{"formula": "Hf3TiS8", "case": "2D form, +2% equibiaxial in-plane strain", "xc": "HSE06+D3(BJ)", "VBM depth below vacuum [eV]": 6.93}
{"formula": "Cs3NbO8", "sg": "#121", "xc": "vdW-DF-cx", "enthalpy of formation [eV atom⁻¹]": -1.72}
{"formula": "Li2NiIn", "sg": "#216", "xc": "r²SCAN", "lowest zone-center optical phonon frequency (negative if imaginary) [1/cm]": 154.1}
{"formula": "Ag2CeAs2", "sg": "#164", "xc": "PET-OMat-S (machine-learned potential)", "enthalpy of formation [eV atom⁻¹]": -0.61}
{"formula": "BaPb", "sg": "#63", "xc": "GGA-PBEsol", "volume per atom [Å³/atom]": 40.3}
{"formula": "Pb6SeTe5", "sg": "#164", "case": "+2% [11-20] uniaxial strain", "xc": "GFN1-xTB (tight binding)", "E_strained − E_unstrained [meV atom⁻¹]": 1.962, "uniaxial stress σ (positive in tension) [GPa]": 1.083}
{"formula": "Si5C3Ge2", "sg": "#160", "xc": "rSCAN", "calculated E_g [eV]": 0.00}
{"formula": "Sr2TiSnO6", "sg": "#225", "xc": "GGA-PBE", "remark": "doubtful", "m_e* [m_0]": 3.06}
{"formula": "Ti4Al2CN", "sg": "#164", "case": "-3.6% (10-10) biaxial strain, out-of-plane dimension fixed", "xc": "GGA-PBEsol", "average nearest-neighbor distance [angstrom]": 2.207, "shortest C–X distance (X in the first shell) [angstrom]": 2.042, "maximum first-shell C–neighbour separation r_max [angstrom]": 2.069}
{"formula": "TaCoIr", "sg": "#74", "xc": "vdW-DF-cx", "remark": "doubtful: the smearing may have much effect on the result", "spin polarization ratio near the Fermi energy [%]": -1.55, "maximum local spin moment [Bohr magnetons]": 0.082}
{"formula": "Hf2N (dihafnium nitride)", "sg": "#136", "case": "+0.75% (001) biaxial strain", "xc": "PET-MAD-S 1.6 (machine-learned potential)", "volume per atom [Å³/atom]": 15.4}
{"formula": "GeSi3O8", "sg": "P3", "case": "+0.8% uniaxial strain along [0001]", "xc": "PBE+D3(BJ)", "directionally averaged hole effective mass (harmonic mean) [m_0]": 1.944}
{"formula": "TiNiGe2Si2", "sg": "#5", "xc": "GGA-PBE", "enthalpy of formation [eV atom⁻¹]": -0.07}
{"formula": "c-boron monophosphide", "xc": "GGA-PBE", "D_calc [g/cm³]": 2.953, "average nearest-neighbor distance [angstrom]": 1.969, "lattice parameter a [angstrom]": 4.547, "minimum nearest-neighbour distance for B [angstrom]": 1.969, "experiment": "density 2.94 g/cm³ (zincblende), a = 4.538 Å (zincblende, 298 K)"}
{"formula": "Ga3Ge", "sg": "#194", "xc": "GGA-PBE", "volume per atom [Å³/atom]": 19.1}
{"formula": "Sc3YB2N6", "sg": "#8", "case": "-2% (100) biaxial strain", "xc": "r2SCAN+rVV10", "m_e* [m_0]": 1.12}
{"formula": "SnS2 (stannic sulfide)", "sg": "#122", "xc": "HSE", "calculated lowest direct bandgap [eV]": 2.664, "experiment": "SnS2 (CdI2 type (C6), P-3m1): smallest direct gap 2.88 eV (direct transition, optical absorption)"}
{"formula": "GaInO3", "sg": "#194", "xc": "GGA-PBE", "calculated E_g [eV]": 1.34, "experiment": "GaInO3 (β-Ga2O3 type, C2/m): band gap 3.3 eV (approximate)"}
{"formula": "Ge2BiSb3Te8", "case": "2D form, +2.25% equibiaxial in-plane strain", "xc": "PBE0@PBE", "remark": "doubtful", "electron affinity χ [eV]": 4.15}
{"formula": "Li2Ba3V4O13", "sg": "#139", "xc": "PBE+U", "total magnetic moment per atom [μB per atom]": 0.09}
{"formula": "Sn8S7Se", "sg": "P2/m", "xc": "r²SCAN", "⟨d⟩ from the Sn site to its 6 NNs [angstrom]": 2.917}
{"formula": "orthorhombic perovskite sodium magnesium trifluoride", "case": "+4.5% [100] uniaxial strain", "xc": "PBE+D3", "volume per atom [Å³/atom]": 12.1, "experiment": "unstrained NaMgF3 (Pnma): volume 11.15 Å³/atom (25 K, diffraction)"}
{"formula": "KLiTa2O6", "sg": "#5", "case": "-1% (010) biaxial strain", "xc": "GGA-PBEsol", "volume per atom [Å³/atom]": 13.6}
{"formula": "W3MoS8", "sg": "#44", "case": "+1% [100] uniaxial strain", "xc": "vdW-DF-cx", "calculated lowest direct bandgap [eV]": 1.597, "experiment": "Mo0.25W0.75S2 (alloy, P63/mmc): optical gap 1.9 eV (1 layer, reflectance contrast at room temperature)"}